ZrTi2Ni3Si3 (P3m1), -1.5% biaxial strain in the (0001) plane
functional: GGA-PBEsol
energy relative to the unstrained cell: 6.919 meV/atom
mean in-plane stress, positive in tension: -5.138 GPa

CsCaBN₂ (I4̄m2, No. 119)
functional: HSE
volume: 24.7 Å³/atom

LaPd₂Ga (P6₃/mmc, No. 194)
functional: r2SCAN+D3(BJ)-ATM
volume: 20.3 Å³/atom

ordered Zr₀.₅Ti₀.₅Zn₅ (C2/m, No. 12)
functional: WC
density of states within about 0.4 eV of the Fermi level: 0.427 states/eV per atom

Hg₂GeTe₄ (I4̄2m, No. 121)
functional: r²SCAN
hole mass (harmonic mean over directions): 0.177 m_e
lab value: Hg2GeTe4 (I-4): hole mass = 0.21 m_e (polycrystal, 323 K, density-of-states mass from Seebeck and Hall data)

Ta₂NbCN₂ (Pm, No. 6)
functional: PET-OMAD-S (machine-learned potential)
remark: without LO-TO splitting
top optical phonon: 738 cm-1

Cu₂Ag (Fd3̄m, No. 227)
functional: LDA
energy of formation: 0.07 eV/atom

La₃LuLi₄O₄ (I4mm, No. 107)
functional: r²SCAN
density of states within about 0.4 eV of the Fermi level: 0.452 states/eV per atom

Ti₄MoWC₄ (Pm, No. 6), biaxially strained by -1.5% in the (001) plane
functional: r²SCAN
lowest optical phonon at the zone centre (negative if imaginary): 133.2 cm⁻¹

Cd2HgMgTe4 (Pmm2)
functional: HISS
volume: 34.4 Å³/atom

LiAuAs₂ (C2/m, No. 12), cell parameters taken from LiAuP₂
functional: HSE
computed band gap: 0.66 eV

Al₃P₂As (P3m1, No. 156), +1.5% uniaxial deformation along [11̄00]
functional: GGA-PBEsol
remark: without LO-TO splitting
top optical phonon: 432 cm-1

Ti₄Pt (R3̄m, No. 166)
functional: r²SCAN
volume: 16.1 Å³/atom

Ca₄ZnCdAs₄ (Cm, No. 8)
functional: GGA-PBEsol
remark: doubtful
static permittivity: 18.7

IrPt2Zn (P4/mmm)
functional: HSE
remark: without LO-TO splitting
top optical phonon: 207 cm-1

AuNi₂ (I4/mmm, No. 139)
functional: GGA-PBEsol
density of states within about 0.4 eV of the Fermi level: 1.356 states/eV per atom
spin polarisation near the Fermi level: -58.71 %
shear modulus (Hill average): 59.26 GPa
Young's modulus (Hill average): 161.8 GPa
highest zone-centre vibration of the computed cell: 253.9 cm⁻¹
largest spin moment on one atom: 0.564 μB

ScAl3N4 (Amm2), -2.4% uniaxial strain along [010]
functional: HSE
computed smallest direct gap: 4.395 eV

NaBiHf₂O₆ (R3, No. 146), +1% uniaxial deformation along [112̄0]
functional: r²SCAN
energy relative to the unstrained cell: 0.802 meV/atom
uniaxial stress, positive in tension: 1.916 GPa

Ba₂MnTeO₆ (Fm3̄m, No. 225)
functional: GGA-PBEsol
remark: not the ground state; without LO-TO splitting
top optical phonon: 538 cm-1

KNaTl₂O₂ (Cm, No. 8)
functional: DD-RSH-CAM
computed smallest direct gap: 2.849 eV

AgCuGa₄ (P4/mmm, No. 123)
functional: rMGGAC
computed band gap: 0.00 eV

Na₂H₂ClF₃ (Pm, No. 6), biaxially strained by +3% in the (001) plane
functional: MACE-MPA-0 (machine-learned potential)
volume: 15.8 Å³/atom

AuInS₂ (R3̄m, No. 166), +2% uniaxial deformation along [0001]
functional: HSE
computed smallest direct gap: 1.843 eV

Ba₃SrAg₄Te₆ (Cm, No. 8)
functional: HSE
mean distance from the Te site to its first shell of neighbours: 3.069 Å